DFT results

* ZnCN2 (zinc carbodiimide) (No. 166), under biaxial strain of -1.6% in the (11-20) plane: vdW-DF-cx V/N 10.5 A^3/atom [measured: unstrained ZnCN2 (I-42d): volume 13.16 Å³/atom (293 K, diffraction)]
* Li3Sb (trilithium antimonide) (No. 225), +2.4% shear, axes [110] and [001]: SevenNet-0 (machine-learned potential) total energy per atom referenced to zero strain 0.900 meV/atom, tangential stress 0.685 GPa
* BaVNiP2 (No. 119), under biaxial strain of +1.6% in the (110) plane: DFT-PBEsol (110) out-of-plane strain -0.873 %
* AgBi3Se6 (No. 2): MACE-MPA-0 (machine-learned potential) G_VRH 9.75 GPa, aggregate Young's modulus Y (VRH) 26.63 GPa, VRH Poisson's ratio 0.366, longitudinal sound speed in the polycrystalline material 2.557 km s⁻¹, transverse sound velocity vt of the polycrystalline aggregate 1.177 km s⁻¹, Debye temperature from elastic constants 129.2 K
* Ta5Mn (P4/mmm): DFT-PBEsol bulk elastic modulus 221 GPa
* VOCl (vanadium oxymonochloride) (No. 59): MS1 net magnetic moment μ 0.67 μB per atom
* Ga4NPSbAs (I-4): DFT (r2SCAN) hole effective mass (harmonic mean over directions) 0.231 m₀
* Al3N2As (No. 156), same cell size and shape as Ga3N2As: DFT-PBEsol (remark: without LO-TO splitting) highest phonon wavenumber at q = 0 (without LO–TO splitting) 707 1/cm
* Te3SeO8 (No. 5): DFT-PBEsol frequency of the lowest Γ-point optical mode (negative values denote imaginary frequencies) 60.11 1/cm
* Hf2Ti2CN (No. 65): OFR2 heat of formation -1.09 eV per atom
* Zn3SSeTe (No. 8), +2.25% shear, axes [001] and [010]: DFT-PBEsol frequency of the lowest Γ-point optical mode (negative values denote imaginary frequencies) 59.46 1/cm
* SC16 gallium monoarsenide, under biaxial strain of +2.25% in the (111) plane: bond-order (force field) frequency of the lowest Γ-point optical mode (negative values denote imaginary frequencies) 50.29 1/cm
* TiNb5N3 (Cm): DFT (r2SCAN) heat of formation -1.14 eV per atom
* Ba2ZnTe2F2 (No. 115): AM05 CBM effective mass 0.26 m₀
* ZrNbAs (No. 129): DFT-PBEsol V/N 17.9 A^3/atom
* Ta4Ti2C3 (No. 156): PET-OMAD-S (machine-learned potential) V/N 13.3 A^3/atom